First-principles data

Calculations on hexagonal GaTaC2 (space group P63mc, hexagonal) with RPBE yield an enthalpy of formation of 0.2 eV atom⁻¹.

With GGA-PBE, we obtain for orthorhombic GeTiCSn (space group Pmm2, orthorhombic) ((001) biaxial strain, ε = -0.5%) a volume of 20 Å³/atom.

With GGA-PBE, we obtain for zinc-blende cadmium monosulfide (space group F-43m, cubic) ((001) biaxial strain, ε = +1%) a ρ of 4.584 g/cm^3, an avg. NN distance rNN of 2.571 angstrom, a d_min(S–first shell) of 2.571 angstrom, a longest S bond length in the first coordination shell of 2.571 angstrom and an out-of-plane strain normal to (001) of -1.423 %. As measured, unstrained CdS (cubic, F-43m) has a density of 4.82 g/cm³.

With r²SCAN, we obtain for hexagonal NiPt (space group P-6m2, hexagonal) a net magnetization of 0.6 Bohr magnetons per atom. When Ni0.5Pt0.5 (alloy, Fm-3m) is measured, the saturation moment per atom is 0.22 μB (average moment per atom).

Calculations on a sheet of In2PBr with HSE06@PBE yield a calculated smallest valence-to-conduction band gap at the same k-point of 1.448 eV.

Calculations on tetragonal FePtNi3 (space group I4mm, tetragonal) ((001) biaxial strain, ε = +2%) with PET-OMat-S (machine-learned potential) yield a volume of 12 Å³/atom.

Calculations on trigonal RuMo2Si6 (space group P-3m1, trigonal) with WC yield a N(E) within ~0.2 eV of EF of 0.547 states/eV per atom.

Calculations on rosiaite-type lead metaantimonate with HSE yield a calculated electronic band gap of 3.1 eV. In experiments on PbSb2O6 (P-31m), the band gap is 3.54 eV (powder, UV-vis diffuse reflectance).

Calculations on Na4FeB2O6 (space group Pnnm) with PBE+U yield a volume of 13 Å³/atom.

With r²SCAN, we obtain for orthorhombic dicalcium lead tetraoxide (Ca2PbO4) (space group Pbam, orthorhombic) a hole effective mass (harmonic mean over directions) of 1.818 m_0.

Calculations on tetragonal Ta6PtPd (space group P4/mmm, tetragonal) with SevenNet-0 (machine-learned potential) yield a volume of 18 Å³/atom.

Calculations on a sheet of SnTe5 with GGA-PBEsol yield an avg. NN distance rNN of 2.938 angstrom, a thickness between the outermost atoms of 7.249 angstrom, a lattice parameter along the a axis of 3.836 angstrom, a lattice constant b of 12.80 angstrom and a mean distance between the tin site and the 8 closest atoms of 3.245 angstrom.

With GFN1-xTB (tight binding), we obtain for monoclinic ordered Ga0.4Al0.6P0.6As0.4 (space group Cm, monoclinic) ((100) biaxial strain, ε = -4.5%) a volume of 21 Å³/atom.

Calculations on monoclinic ordered Sc0.8In0.2N (space group C2/m, monoclinic) with PET-OMat-S (machine-learned potential) yield a volume of 12 Å³/atom.

Calculations on cubic dipotassium hexabromoplatinate ((001) biaxial strain, ε = -1.5%) with HSE06@PBE yield a calculated electronic band gap of 1.7 eV.

Calculations on ZrGa2-type TiAl2 with GGA-PBE yield a volume of 16 Å³/atom. Experimentally, it has a volume of 16.09 Å³/atom (diffraction).

With GGA-PBEsol, we obtain for CsCaBr3 (space group P63/mmc) a CBM effective mass of 0.58 m_0.

Calculations on orthorhombic Hf3Nb5C2N6 (space group Amm2, orthorhombic) ((001) biaxial strain, ε = -1%) with r²SCAN yield a N(E) within ~0.4 eV of EF of 0.309 states/eV per atom, an elastic strain energy of 4.198 meV atom⁻¹ and a mean in-plane stress σ∥ (positive = tensile) of -5.830 GPa.

With GGA-PBE, we obtain for monoclinic Mg5Zn2O7 (space group C2/m, monoclinic) a volume of 10 Å³/atom.

With GFN1-xTB (tight binding), we obtain for zinc-blende aluminum monophosphide (uniaxial ε_[001] = +1.5%, ε⊥ = 0) an elastic strain energy of 1.485 meV atom⁻¹ and a stress along the uniaxial loading direction (positive for tension) of 1.445 GPa.

Calculations on tetragonal ScSn2NbO6 (space group P4/mmm, tetragonal) with GGA-PBEsol yield a volume of 13 Å³/atom.

Calculations on Ba3Al2Si2 (space group Immm) (+3% biaxial strain in the (010) plane, other dimensions held) with PBE+D3 yield a N(E) within ~0.2 eV of EF of 0.392 states/eV per atom, an elastic strain energy of 14.35 meV atom⁻¹ and a mean in-plane stress σ∥ (positive = tensile) of 2.391 GPa.

Calculations on trigonal MgZn2O3 (space group P3m1, trigonal) ((0001) in-plane biaxial strain of -3%, no out-of-plane cell relaxation) with rigid-ion Morse (force field) yield an elastic strain energy of 23.59 meV atom⁻¹ and a mean in-plane stress σ∥ (positive = tensile) of -11.48 GPa.

Calculations on rhombohedral ordered Cd0.5Zn0.5S (space group R3m, rhombohedral) (in the CdZnSe2 lattice) with HSE06@PBE yield a calculated smallest valence-to-conduction band gap at the same k-point of 1.973 eV.

With LDA, we obtain for rhombohedral LuCuH2F2 (space group R3m, rhombohedral) (remark: doubtful) a CBM effective mass of 0.51 m_0.

Calculations on orthorhombic ordered InTe0.5S0.5 (space group Fmmm, orthorhombic) ((001) biaxial strain, ε = +1.6%) with SCAN yield a calculated electronic band gap of 0.2 eV.

With LDA, we obtain for a sheet of CrAsSe4 (biaxial strain ε∥ = +3%) a N(E) within ~0.2 eV of EF of 0.597 states/eV per atom, a spin polarisation in the vicinity of the Fermi level of 28.38 % and a highest spin magnetic moment among all atomic sites of 2.071 Bohr magnetons.

Calculations on trigonal EuSnN2 (space group P3m1, trigonal) ((0001) biaxial strain, ε = +1.6%) with GGA-PBE (remark: doubtful: the average over energy may be far from the value at the Fermi level itself, and can even change the other way) yield a N(E) within ~0.2 eV of EF of 1.128 states/eV per atom.

Calculations on a sheet of HfSTe with HSE06@PBE yield a calculated electronic band gap of 0.7 eV.

With PET-OMat-S+D3(BJ) (machine-learned potential), we obtain for Ga3BAs3Sb (space group Cm) a compression modulus of 70 GPa.

With GGA-PBEsol, we obtain for cubic ordered Hf0.25Ti0.75N (space group Pm-3m, cubic) an enthalpy of formation of -1.9 eV atom⁻¹.

With MACE-MPA-0 (machine-learned potential), we obtain for rhombohedral TiVC (space group R3m, rhombohedral) (remark: without LO-TO splitting) a highest phonon wavenumber at q = 0 (without LO–TO splitting) of 566 1/cm.